Computed values

Calculations on FeBi₂Te₅ in Pm with r2SCAN+rVV10 yield a total magnetic moment per atom of 0.00 μB/atom.

With DFT-r2SCAN, we obtain for AlSc₂LaSrBaO₈ in Pc a total magnetic moment per atom of 0.00 μB/atom.

With r2SCAN+rVV10, we obtain for Ni₃EuN₃ in R3̄ (remark: the magnetic order is undecided) a total magnetic moment per atom of 0.52 μB/atom.

Calculations on Ba3Sn3Bi4 in Pm with DFT-r2SCAN yield a total magnetic moment per atom of 0.00 μB/atom.

Measurements on Mn2FeGa (I4/mmm) find a saturation moment per atom of 0.1775 μB (tetragonal Heusler (D0_22-type), 5 K, magnetometry). With DFT-r2SCAN, we obtain for Mn2FeGa in I4/mmm a total magnetic moment per atom of 0.00 μB/atom.

With DFT-r2SCAN, we obtain for PdDy₂GeO₆ in P4̄m2 (remark: 4f moments left out) a total magnetic moment per atom of 0.00 μB/atom.

Calculations on MoHfO₄ in C2/m with r2SCAN+U yield a total magnetic moment per atom of 0.00 μB/atom.

With r2SCAN+rVV10, we obtain for PdLa₂S₅ in Pmc2₁ a total magnetic moment per atom of 0.00 μB/atom.

With DFT-r2SCAN, we obtain for SnLu₆Ba₆Rb₈Te₇O₄₂ in R3̄ a total magnetic moment per atom of 0.00 μB/atom.

With DFT-r2SCAN, we obtain for Ba₂O₃ in C2/m a total magnetic moment per atom of 0.00 μB/atom.

With DFT-r2SCAN, we obtain for Ti3Mo2Mn4Al3C6 in Cmcm a total magnetic moment per atom of 0.00 μB/atom.

With DFT-r2SCAN, we obtain for BeYBO₄ in I4̄ a total magnetic moment per atom of 0.00 μB/atom.

Calculations on Ni₂FeGe₂ in Cm with DFT-r2SCAN (remark: the magnetic order is undecided) yield a total magnetic moment per atom of 0.43 μB/atom.

With r2SCAN+rVV10, we obtain for Sn₂Hg₃K₂ in R3̄m a total magnetic moment per atom of 0.00 μB/atom.

With DFT-r2SCAN, we obtain for La5V14Al12 in P-4m2 a total magnetic moment per atom of 0.00 μB/atom.

With DFT-r2SCAN, we obtain for ScFe₂CaN₃ in Pmmn a total magnetic moment per atom of 0.00 μB/atom.

With DFT-r2SCAN, we obtain for Co₃Ti₂Si in P6₃/mmc (remark: the magnetic order is undecided) a total magnetic moment per atom of 0.02 μB/atom.

Calculations on La2Be2GeSi in P-6m2 with DFT-r2SCAN yield a total magnetic moment per atom of 0.24 μB/atom.

With r2SCAN+rVV10, we obtain for Rb₁₂GaGe₄NbS₁₈ in Cm a total magnetic moment per atom of 0.00 μB/atom.

With DFT-r2SCAN, we obtain for IrHfBa₂O₆ in P6₃/mmc a total magnetic moment per atom of 0.00 μB/atom.

Calculations on Ti2Co3RhIn2 in P4/nmm with DFT-PBEsol (remark: the magnetic order is undecided) yield a total magnetic moment per atom of 0.25 μB/atom.

Calculations on Zr₂CN in R3̄m with DFT-r2SCAN yield a total magnetic moment per atom of 0.00 μB/atom.

Calculations on AlGa₂Mn₅ in P4/mmm with DFT-r2SCAN yield a total magnetic moment per atom of 0.00 μB/atom.

Calculations on GaCu₂Ge in P3m1 with DFT-r2SCAN yield a total magnetic moment per atom of 0.00 μB/atom.